Simulation summary

| formula | space group | system | method | result | measured |
|---|---|---|---|---|---|
| MgAgAs-type HfNiSn | - | - | DFT-PBEsol | mean atomic volume 18.4 Å³ per atom | volume 18.77 Å³/atom (diffraction) |
| orthoferrite SmFeO3 | Pnma, No. 62 | - | LAK | formation energy -2.84 eV per atom | formation enthalpy -1355 kJ/mol, or -2.809 eV/atom (298.15 K, solid-state electrochemical cells and DSC) |
| monoclinic Pb5S2I6 | C2/m, No. 12 | on the r2SCAN+rVV10 structure | G₀W₀@r²SCAN | calculated minimum direct band gap 2.79 eV | optical gap 2.0 eV (single crystal, 298 K, approximate value, reflectance) |
| willemite (Zn2SiO4) | - | - | DFT-PBEsol | formation energy -2.09 eV per atom | formation enthalpy -1636.7 kJ/mol (298 K) |